First-principles data

crystal  space group  measured  method  result
Sb₂Se₂S  Pnma, No. 62  -  r²SCAN+rVV10  ΔHf -0.3 eV per atom
AlB2-type TaB2  P6/mmm  volume 8.93 Å³/atom (diffraction)  GGA-PBE  mean atomic volume 9 Å3/atom
Mn₃O₄ (manganese(II,III) oxide)  Cmmm, No. 65  Mn3O4 (spinel, I41/amd): saturation moment per atom 0.2643 μB (single crystal, magnetometry)  r²SCAN  magnetic moment 0.8 μ_B/atom
Rb2VO3  Cmcm  -  r²SCAN+U  theoretical energy band gap 1.9 eV